{"compound": "Sr2OIBr", "space_group": "Ima2", "method": "PBEsol", "calculated band gap [eV]": 3.4}
{"compound": "triclinic TaNb3N4O4", "space_group": "P1", "method": "DD-RSH-CAM", "calculated band gap [eV]": 3.0}
{"compound": "monoclinic ordered Zr0.5Ti0.5Te2", "space_group": "P2/m", "system": "+1.2% biaxial strain parallel to (100)", "experimental value": "Zr0.5Ti0.5Te2 (P2/m): c = 6.55 Å (X-ray diffraction, on the paper's own axes)", "method": "r²SCAN+D3(BJ)", "unit-cell parameter a [Å]": 6.562, "b-axis length [Å]": 3.933, "lattice constant c [Å]": 6.818, "calculated density [g/cm³]": 6.130, "⟨d_NN⟩ [Å]": 2.813, "shortest center-to-vertex distance in the Te coordination polyhedron [Å]": 2.795}
{"compound": "Cd4Co", "space_group": "I4/m", "method": "HSE06", "frequency of the lowest Γ-point optical mode (negative values denote imaginary frequencies) [cm-1]": 56.38}